Within GGA-PBEsol, HfNb5WN7 (space group I4mm, #107) is found to have a calculated bandgap energy of 0.00 eV.

Ti2Ag (space group I4/mmm, #139) (ε_[001] = -2.25%, uniaxial) was studied in DFT-LDA, where its DOS near EF (about ±0.2 eV) equals 0.649 states/eV per atom and its mean carrier speed at the Fermi energy equals 3.386 10⁵ m/s.

monoclinic BaBiO3 (space group C2/m) (+4.5% uniaxial strain along [001]) was studied in DFT-LDA, where its DOS near EF (about ±0.2 eV) equals 0.088 states/eV per atom, its strain energy equals 16.11 meV/atom and its σ_uniaxial (tensile > 0) equals 7.254 GPa.

hexagonal diamond (carbon) was studied in r²SCAN, where its mass per unit volume equals 3.526 g/cm^3, its mean NN distance equals 1.537 Å, its unit-cell edge length a equals 2.503 Å, its length of lattice vector c equals 4.169 Å and its mean C-site bond distance (CN = 4) equals 1.543 Å. Experimentally, it has a = 2.49, c = 4.144 Å (diffraction). Experimentally, C (lonsdaleite (hexagonal diamond), P63/mmc) has a density of 3.51 g/cm³ (calculated density).

BeAg2SiTe4 (space group I-42m, #121) was studied in MACE-MPA-0 (machine-learned potential), where its E_form equals -0.13 eV per atom.

Within HSE, LiCaLuF6 (space group P3, #143) is found to have a calculated Eg (direct) of 10.26 eV.

Within GGA-PBEsol, BaMgAl3 (space group I-4m2, #119) is found to have a bulk modulus K of 49 GPa.

Within GGA-PBEsol, SrMgPd2Hg (space group I-4m2, #119) is found to have a DOS near EF (about ±0.2 eV) of 0.378 states/eV per atom.

Cd2Hg2ZnSe5 (space group I-4m2, #119) was studied in PET-MAD-S 1.6 (machine-learned potential), where its E_form equals -0.57 eV per atom.

NbRuMo4 (space group Cmmm) was studied in HISS, where its softest optical mode frequency at q = 0 (negative if unstable) equals 144.1 cm-1.

C5H5NO3S (space group P21/c, #14) (at a pressure of 4 GPa) was studied in PET-OMat-S+D3(BJ) (machine-learned potential), where its softest optical mode frequency at q = 0 (negative if unstable) equals 49.71 cm-1.

Within HSE06+D3, Ga7AlS8 (space group P3m1) (+2% biaxial strain in the (0001) plane, other dimensions held) is found to have an average electron effective mass of 0.65 m_e.

Within HSE, Mg3Pt2In2 (space group R-3m) (on the lattice of Mg3Ni2In2) is found to have a DOS near EF (about ±0.2 eV) of 0.230 states/eV per atom, a GH of 38.42 GPa, a Young's modulus (Voigt–Reuss–Hill average) of 105.1 GPa, an elastic stiffness coefficient c11 of 237.0 GPa, an elastic stiffness coefficient c12 of 171.2 GPa and an elastic stiffness coefficient c13 of 63.57 GPa.

TiWNiAl5 (space group P2) was studied in LAK, where its DOS near EF (about ±0.2 eV) equals 0.543 states/eV per atom.

V7Pt (space group I4/mmm, #139) was studied in r²SCAN, where its DOS near EF (about ±0.2 eV) equals 0.707 states/eV per atom.

La3ScBiSb3 (space group Amm2, #38) was studied in r²SCAN, where its mass per unit volume equals 6.465 g/cm^3, its mean NN distance equals 3.151 Å, its unit-cell edge length a equals 4.554 Å, its cell parameter along the b axis equals 12.87 Å, its length of lattice vector c equals 9.080 Å and its mean Sc-site bond distance (CN = 6) equals 3.103 Å.